Calculated properties

When CoAuBi3 in P21/m, No. 11 (+2% biaxial strain parallel to (001)) is calculated with PET-OMat-S (machine-learned potential) (remark: without LO-TO splitting), the highest zone-center phonon is 193 cm⁻¹. When CaGa2SiN4 in I-42m, No. 121 is calculated with r²SCAN+D3(BJ) (remark: without LO-TO splitting), the highest zone-center phonon is 844 cm⁻¹. When Rb2TlI3 in Immm, No. 71 (-1.5% biaxial strain parallel to (001)) is calculated with r2SCAN (remark: without LO-TO splitting), the highest zone-center phonon is 97 cm⁻¹. We ran HSE06 on InNbO4 in P2/c, No. 13 (at 8 GPa) (remark: without LO-TO splitting) and found that its highest zone-center phonon is 860 cm⁻¹. Measurements on InNbO4 (P2/c) at ambient pressure find a highest zone-centre phonon of 817 cm⁻¹ (powder, Raman spectroscopy). We ran HSE12s on CrAs2 in P63/mmc, No. 194 (remark: without LO-TO splitting) and found that its highest zone-center phonon is 440 cm⁻¹. We ran PBEsol on K4HCl2Br in P2/m, No. 10 (remark: without LO-TO splitting) and found that its highest zone-center phonon is 455 cm⁻¹. When Cd2HgZn3S6 in P3m1, No. 156 (-1% biaxial strain parallel to (10-10)) is calculated with PBEsol (remark: without LO-TO splitting), the highest zone-center phonon is 341 cm⁻¹. When Y4CS3 in I4/mmm, No. 139 is calculated with HSE06 (remark: without LO-TO splitting), the highest zone-center phonon is 461 cm⁻¹. We ran PBEsol on Sn6SiC in P3m1, No. 156 (remark: without LO-TO splitting) and found that its highest zone-center phonon is 522 cm⁻¹. When ordered HgS0.25Se0.75 in R-3m, No. 166 is calculated with PBEsol (remark: without LO-TO splitting), the highest zone-center phonon is 184 cm⁻¹. When PtNi2Co3 in P4/mmm, No. 123 is calculated with MACE-MPA-0 (machine-learned potential) (remark: without LO-TO splitting), the highest zone-center phonon is 233 cm⁻¹. We ran PBEsol on RbScSe2 in R-3m, No. 166 (remark: without LO-TO splitting) and found that its highest zone-center phonon is 271 cm⁻¹. When Mg2PI in R3m, No. 160 is calculated with PET-OMAD-S (machine-learned potential) (remark: without LO-TO splitting), the highest zone-center phonon is 301 cm⁻¹. We ran PET-OMat-S (machine-learned potential) on PbZn3Te4 in P-43m, No. 215 (remark: without LO-TO splitting) and found that its highest zone-center phonon is 150 cm⁻¹. We ran r²SCAN+D3(BJ)-ATM on RbCsAuBi in Ama2, No. 40 (remark: without LO-TO splitting) and found that its highest zone-center phonon is 148 cm⁻¹. We ran r2SCAN on SrCa5O6 in C2/m (-1% biaxial strain in the (001) plane) (remark: without LO-TO splitting) and found that its highest zone-center phonon is 488 cm⁻¹. We ran PBEsol on Ba2AlBiO6 in Fm-3m, No. 225 (remark: without LO-TO splitting) and found that its highest zone-center phonon is 676 cm⁻¹. We ran r2SCAN on GdScO2 in R-3m, No. 166 (at 8 GPa) (remark: without LO-TO splitting) and found that its highest zone-center phonon is 674 cm⁻¹. We ran PET-OMAD-S+D3(BJ) (machine-learned potential) on Al2InGa2As5 in Cm, No. 8 (+2.4% (010) biaxial strain, out-of-plane dimension fixed) (remark: without LO-TO splitting) and found that its highest zone-center phonon is 341 cm⁻¹. We ran r2SCAN on Ga3In2N4Sb in Cm, No. 8 (remark: without LO-TO splitting) and found that its highest zone-center phonon is 619 cm⁻¹. When Föppl-structure LiO is calculated with r²SCAN+D3(BJ)-ATM (remark: without LO-TO splitting), the highest zone-center phonon is 842 cm⁻¹. As measured, LiO (P63/mmc) has a highest zone-centre phonon of 790 cm⁻¹ (powder, Raman). When TiRh5 in Cmmm (+2% uniaxial strain along [001], other dimensions held) is calculated with PBEsol (remark: without LO-TO splitting), the highest zone-center phonon is 252 cm⁻¹. When GaAl4N2Sb3 in I-4m2, No. 119 is calculated with r2SCAN (remark: without LO-TO splitting), the highest zone-center phonon is 499 cm⁻¹. We ran PBEsol on CaPdAg4 in F-43m, No. 216 (+0.5% biaxial strain parallel to (111)) (remark: without LO-TO splitting) and found that its highest zone-center phonon is 266 cm⁻¹.